DFT results

crystal & space group & system & functional & V/N [Å^3/atom] & experimental value \\
\hline
α-Sb2Te3 & - & -1.6% strain applied along the [1-100] axis & SCAN+rVV10 & 32 & unstrained Sb2Te3 (R-3m): volume = 31.97 Å³/atom (302 K, diffraction) \\
rhombohedral Cd5SSe4 & R3m, #160 & - & r²SCANh & 28 & - \\
tetragonal AuFe2Zn & P4/mmm, #123 & - & PET-OMat-S (machine-learned potential) & 14 & - \\
tetragonal Al2Si & P4/nmm, #129 & - & PET-OMAD-S (machine-learned potential) & 16 & - \\
cubic Fr2BaSrF6 & Fm-3m, #225 & (111) plane strained biaxially by +2% & r2SCAN & 24 & - \\
orthorhombic ScPtCu & Cmcm, #63 & - & N12 & 16 & - \\
trigonal YScCTe & P-3m1, #164 & - & BEEF-vdW & 20 & - \\
Cd2GeS4 & I-4 & - & HSE06 & 24 & - \\
orthorhombic In2Ga3AsBi4 & Imm2, #44 & - & r2SCAN & 33 & - \\
CdSe & Fm-3m & +1% biaxial strain in the (001) plane & optB86b-vdW & 23 & unstrained CdSe (P63mc): volume = 28.05 Å³/atom (diffraction) \\
monoclinic Hf4SSe5Te2 & Pm, #6 & - & r²SCAN+rVV10 & 26 & - \\
orthorhombic RbAuO2 & Cmcm, #63 & - & r2SCAN & 22 & volume = 20.89 Å³/atom (diffraction) \\
tetragonal HfZr2PbO8 & I-42m, #121 & pressurized to 10 GPa & r²SCAN+rVV10 & 11 & - \\
orthorhombic CuInSTe & I212121, #24 & - & OFR2 & 25 & - \\
tetragonal ZrTiCo2Cu2In2 & P-4m2, #115 & - & MACE-MPA-0 (machine-learned potential) & 15 & - \\
trigonal SnGe7C4 & P3m1, #156 & - & PBEsol & 16 & - \\
orthorhombic NiAg5 & Cmmm, #65 & (001) plane strained biaxially by -0.75% & MACE-MPA-0 (machine-learned potential) & 17 & - \\
trigonal CsRbLiRhBr6 & P3m1, #156 & - & r2SCAN & 31 & - \\
orthorhombic Hf6ZnAg5 & Cmm2, #35 & - & PET-OMat-S (machine-learned potential) & 19 & - \\
orthorhombic Li2InCl3 & Immm, #71 & - & rMS-RPBEl & 24 & - \\
cubic VWCr2 & Fm-3m, #225 & - & SOGGA & 13 & - \\
orthorhombic In3P2As & Pmn21, #31 & - & PBEsol & 26 & - \\
tetragonal BaSiN2 & I-42d, #122 & (110) plane strained biaxially by +2.4% & PBEsol & 14 & unstrained BaSiN2 (Cmce): volume = 15.09 Å³/atom (150 K, diffraction) \\
cubic SiN2 & Pa-3, #205 & - & LDA & 7 & - \\